Computed values

formula	symmetry	case	method	remark	result	experiment
Pb2SSe	P4/mmm	-	PET-MAD-S 1.6 (machine-learned potential)	-	total energy with respect to the R-3m structure 6.81 meV per atom	-
hcp cobalt metal	-	(0001) plane strained biaxially by -4.5%	r²SCAN	-	magnetic moment per atom 1.78 μB/atom	unstrained Co (P63/mmc): saturation moment per atom 1.72 μB (single crystal, Magnetization curves down to 2.4 K)
Nb₂Ni₂GeSi₃	No. 6	-	PBE	-	DOS within ~0.2 eV of EF 0.458 states/eV per atom	-
Li₂NiMn₃O₈	No. 166	(0001) plane strained biaxially by -1%	r²SCAN	not the ground state; doubtful: it includes the strain energy of another functional's geometry	strain energy per atom -1.909 meV per atom	-
Fe₃Sn	No. 225	nonmagnetic calculation	PBEsol	-	calculated bandgap energy 0.00 eV	-
Sr₂HfTiO₆	No. 123	+2% uniaxial deformation along [100]	LDA	-	mh* (harmonic average over directions) 1.260 m0	-
elpasolite cesium sodium yttrium fluoride	No. 225	-	RPBE	-	atomic volume 20.9 Å³/atom	-
GeSi5N8	Pm	+2% uniaxial strain along [010], other dimensions held	GFN1-xTB (tight binding)	-	calculated lowest direct bandgap 3.976 eV	-
Pb₄SnS₃Se₂	No. 107	+1% uniaxial deformation along [100]	PET-OMat-S (machine-learned potential)	-	atomic volume 28.0 Å³/atom	-
Zn₄SnSiO₈	No. 82	(110) biaxial strain, ε∥ = -1.5%, ε⊥ = 0	HSE06@PBE	-	calculated lowest direct bandgap 3.743 eV	-
KBa₂Fe₃O₆	No. 69	-	PBE+U	-	cell length a 8.923 angstrom; unit cell dimension b 11.59 angstrom; c 15.42 angstrom	-
fluorite-type gold dialuminide	-	lattice fixed to that of AuGa₂	CHGNet 0.3.0 (machine-learned potential)	-	longitudinal sound speed in the polycrystalline material 3.311 km s⁻¹; transverse sound velocity vt of the polycrystalline aggregate 0.846 km s⁻¹; ΘD (elastic) 106.0 K	unstrained AuAl2 (Fm-3m): Debye temperature 192 K (from 197Au recoil-free fraction, Mössbauer recoil-free fraction)
In2CTe	R3m	+2% biaxial strain in the (0001) plane	MACE-MPA-0 (machine-learned potential)	-	minimum optical phonon frequency ω_min at the Γ point (imaginary modes negative) 45.95 cm-1	-
LiErSe₂	No. 166	-	MACE-MPA-0 (machine-learned potential)	-	atomic volume 23.0 Å³/atom	-
SnGe₃Se₂Te₂	No. 6	(001) plane strained biaxially by -1.5%	rev-vdW-DF2	-	cell length a 4.413 angstrom; unit cell dimension b 4.067 angstrom; c 11.76 angstrom; volumetric mass density 5.903 g/cm³; avg. NN distance rNN 2.707 angstrom; smallest first-neighbour distance of tin 2.774 angstrom	-
Fe₇Co	No. 65	-	PBEsol	-	magnetic moment per atom 2.23 μB/atom	-
K2TaNbO6	P4/mmm	-	LAK	-	total energy with respect to the Amm2 structure 7.41 meV per atom	-
TaVSi₂	No. 166	-	PBEsol	-	volumetric mass density 7.812 g/cm³; avg. NN distance rNN 2.452 angstrom; cell length a 3.553 angstrom; c 16.80 angstrom; mean distance d_avg of the 6 nearest atoms from the V site 2.419 angstrom	-
Rb₃CoO₃	No. 14	-	PBE+U	-	cell length a 6.772 angstrom; unit cell dimension b 11.62 angstrom; c 7.556 angstrom; lattice angle β of the conventional cell 102.3 °	-
Pb2HfSnO6	I4mm	-	LDA	doubtful: it includes the strain energy of another functional's geometry	formation energy -2.27 eV per atom	-
InI	-	sheet, +1% uniaxial strain in its plane, at right angles to a shortest lattice vector	GLLB-SC	-	conduction-band effective mass 0.25 m0	-
Si2CGe	R3m	+1.6% biaxial strain in the (0001) plane, other dimensions held	PBE	-	avg. NN distance rNN 2.059 angstrom; smallest first-neighbour distance of silicon 1.923 angstrom; maximum distance from Si to its first-shell neighbors 2.096 angstrom	-
RbScHf₂O₆	No. 38	pressure: 2.5 GPa	r²SCAN	doubtful	conduction-band effective mass 2.04 m0	-
In₄PAs₃	No. 7	-	optB88-vdW	doubtful: it includes the strain energy of another functional's geometry	formation energy -0.18 eV per atom	-
TiNbAlC	P-6m2	P-6m2 order with 0% unlike pairs	SCAN	doubtful: it includes the strain energy of another functional's geometry	formation energy -0.72 eV per atom	-
ZnTiO₃ (zinc metatitanate)	No. 12	lattice fixed to that of ZnSnO₃	revTPSS	-	calculated lowest direct bandgap 2.564 eV	unstrained ZnTiO3 (R-3): band gap 3.1 eV
rocksalt boron monophosphide	-	-	PBEsol	-	formation energy 0.55 eV per atom	BP (F-43m): formation enthalpy -115.5 kJ/mol (298 K, fluorine combustion calorimetry)
Hf₃Al₃C₅	No. 194	(10-10) biaxial strain, ε∥ = +2%, ε⊥ = 0	r²SCAN	-	avg. NN distance rNN 2.141 angstrom; smallest first-neighbour distance of carbon 1.930 angstrom; maximum distance from C to its first-shell neighbors 2.384 angstrom	-
NbZrSi₄	No. 22	pressure: 2.5 GPa	MACE-MPA-0 (machine-learned potential)	-	atomic volume 15.4 Å³/atom	-
SbAs (antimony arsenide)	No. 160	-	r²SCAN	without LO-TO splitting	highest-frequency Γ mode without LO–TO splitting 197 cm-1	-
KYSn₂O₆	No. 38	pressure: 7.5 GPa	PBEsol	-	atomic volume 12.5 Å³/atom	-
VAl	No. 187	(0001) biaxial strain, ε∥ = +4.5%, ε⊥ = 0	PBEsol	-	DOS within ~0.2 eV of EF 0.775 states/eV per atom; ⟨vF⟩ 3.439 10⁵ m/s; strain energy per atom 58.31 meV per atom; mean in-plane stress σ∥ (positive = tensile) 13.34 GPa	-